crystal, space group, system, theory, volume per atom [Å3/atom], observed
FeNiB2, Pmc21, -, WC, 7.8, -
α-Ta₂C, -, at 20 GPa, PBE, 13.1, "Ta2C (P-3m1) at ambient pressure: volume 13.77 Å³/atom (293 K, diffraction)"
ordered MoS₁.₅Te₀.₅, Imm2, +2.25% biaxial strain in the (010) plane, PBE+D3(BJ), 19.7, -
ordered Mg₀.₇₅Zn₀.₂₅O, Cmmm, -, rigid-ion Morse (force field), 9.4, -